Computed values

Calculations on cuprous selenide (space group Pn3̄m) with DFT (r2SCAN) yield a bulk modulus of 58 GPa. Calculations on Pb₂Pt (space group P3̄m1) with DFT-LDA yield a bulk modulus of 62 GPa. With Stillinger-Weber (force field), we obtain for CdHgTe₅Zn₃ (space group Cc) a bulk modulus of 48 GPa. With optB88-vdW, we obtain for K2NiF4-type Ba₂O₄Zr a bulk modulus of 111 GPa. With PET-OMat-S (machine-learned potential), we obtain for MnCoNi2 (space group Pmmm) a bulk modulus of 157 GPa. Calculations on CsCl-type LiAu (space group Pm-3m) with AM05 yield a bulk modulus of 73 GPa. Calculations on lanthanum hexaboride (space group Pm3̄m) with DFT (r2SCAN) yield a bulk modulus of 180 GPa. When LaB6 (Pm-3m) is measured, the bulk modulus is 170 GPa (200 K, from elastic constants). With MACE-MPA-0 (machine-learned potential), we obtain for aluminium phosphide (space group Pa3̄) a bulk modulus of 83 GPa. In experiments on AlP (F-43m), the bulk modulus is 95 GPa. With PET-MAD-S 1.6 (machine-learned potential), we obtain for In4AlSb5 (space group R3m) a bulk modulus of 45 GPa. With DFT-LDA, we obtain for GaInP₂ (space group P4̄m2) (on the lattice of InGaAs2) a bulk modulus of 46 GPa. Calculations on AlB2N2P (space group P3m1) with MACE-MPA-0 (machine-learned potential) yield a bulk modulus of 211 GPa. With DFT (PBE), we obtain for AuCu₂Zr (space group Fm3̄m) a bulk modulus of 142 GPa. Calculations on FeSi-type osmium monosilicide (space group P2₁3) with SevenNet-l3i5 (machine-learned potential) yield a bulk modulus of 145 GPa. Calculations on LiSrP (space group P-62m) with DFT (PBEsol) yield a bulk modulus of 46 GPa. With DFT (PBEsol), we obtain for BaCd₂P₂ (space group P3̄m1) a bulk modulus of 59 GPa. Calculations on Mn₄N₄Sn (space group P4̄3m) with PET-OMat-S (machine-learned potential) yield a bulk modulus of 108 GPa. With DFT (PBE), we obtain for GeSi₃ (space group P4̄m2) a bulk modulus of 81 GPa. Calculations on NbSi7C8 (space group P3m1) with SevenNet-0 (machine-learned potential) yield a bulk modulus of 205 GPa. With DFT (PBEsol), we obtain for bcc tungsten a bulk modulus of 327 GPa. Experiment gives it a bulk modulus of 323.2 GPa (bcc). With DFT (PBEsol), we obtain for As₂B₂GaP (space group P3m1) a bulk modulus of 108 GPa. With DFT (PBEsol), we obtain for GeSi₁₁ (space group P3m1) a bulk modulus of 92 GPa. Calculations on zinc blende boron phosphide with DFT-LDA yield a bulk modulus of 173 GPa. When BP (F-43m) is measured, the bulk modulus is 165 GPa (cubic). With PET-OMat-S (machine-learned potential), we obtain for Ge₃N₈Sn₃ (space group R3) a bulk modulus of 123 GPa. Calculations on AlGa₂Sb₃ (space group I4̄m2) with PET-MAD-S 1.6+D3(BJ) (machine-learned potential) yield a bulk modulus of 52 GPa. With SevenNet-0 (machine-learned potential), we obtain for PtPd4RuSi3 (space group Pm) a bulk modulus of 162 GPa. With DFT-LDA, we obtain for Pd (space group Fm-3m) a bulk modulus of 233 GPa. When it is measured, the bulk modulus is 190 GPa (powder, X-ray diffraction in a diamond anvil cell to 80 GPa). With DFT (PBEsol), we obtain for C₃NZr₄ (space group Pm3̄m) a bulk modulus of 245 GPa. With SevenNet-l3i5 (machine-learned potential), we obtain for Ta5VN6 (space group P-62m) a bulk modulus of 317 GPa. With EAM (force field), we obtain for Al₄Pt (space group I4/m) a bulk modulus of 141 GPa. Calculations on RuNiAl4 (space group R-3m) with PET-OMat-S (machine-learned potential) yield a bulk modulus of 114 GPa. With DFT (PBE), we obtain for Ge₅Pb₃Sn₂ (space group I4̄m2) a bulk modulus of 39 GPa. Calculations on AsBIn₂P₂ (space group P3m1) with DFT (r2SCAN) yield a bulk modulus of 73 GPa.